GGA-PBE predicts that WGe [P213] has a volume of 16 Å³ per atom.
MACE-MPA-0 (machine-learned potential) gives tetragonal WRuN [P4/nmm] a volume of 12 Å³ per atom.
r²SCAN gives tetragonal TaN [I41md] a volume of 11 Å³ per atom. Measurements on TaN (P6/mmm) find a volume of 11.31 Å³/atom (diffraction).
LDA gives rhombohedral PbSnTe2 [R-3m] a volume of 32 Å³ per atom.